Simulation summary

Ni2PtSi4 [Pnma] by DFT (r2SCAN) => cell volume per atom 13.8 A^3/atom
PtIn32As7P24 [Cmm2, no. 35] by r²SCAN+rVV10 => cell volume per atom 26.1 A^3/atom
Nd2ZnSb4 [P-4m2, no. 115] by r²SCAN+rVV10 => cell volume per atom 27.4 A^3/atom
Cs2RbYF6 [Fm-3m, no. 225] by DFT (r2SCAN) => cell volume per atom 22.5 A^3/atom; vs experiment: volume = 22.29 Å³/atom (diffraction)
FeGa [P6/mmm, no. 191] by DFT (r2SCAN) => cell volume per atom 14.9 A^3/atom; vs experiment: FeGa (R-3m): volume = 13.33 Å³/atom (diffraction)
Cu3VTe3Se [R3m, no. 160] by DFT (r2SCAN) => cell volume per atom 24.7 A^3/atom
NiSb2O6 [P42/mnm] by DFT (r2SCAN) => cell volume per atom 11.1 A^3/atom
Na6ZnS4 [P63mc, no. 186] by r²SCAN+rVV10 => cell volume per atom 21.1 A^3/atom
FeAlTeO6 [P-31c, no. 163] by hybrid DFT (HSE06) => cell volume per atom 10.2 A^3/atom
Li2HfF6 [P-31m, no. 162] by DFT (r2SCAN) => cell volume per atom 10.8 A^3/atom; vs experiment: volume = 11.06 Å³/atom (293 K, diffraction)
HfV2O6 [Pbcn, no. 60] by hybrid DFT (HSE06) => cell volume per atom 10.2 A^3/atom
skutterudite NiSb3 by DFT (r2SCAN) => cell volume per atom 24.2 A^3/atom
antiperovskite La3AlN [Pm-3m, no. 221] by DFT (PBEsol) => cell volume per atom 25.4 A^3/atom
Ni3Al15Ge4 [Im-3m, no. 229] by DFT (r2SCAN) => cell volume per atom 16.7 A^3/atom
Sc16GaGe7Se32 [P-43m, no. 215] by DFT (PBEsol) => cell volume per atom 24.8 A^3/atom
Mg15PdS16 [I4/mmm], no spin by r²SCANh => cell volume per atom 17.6 A^3/atom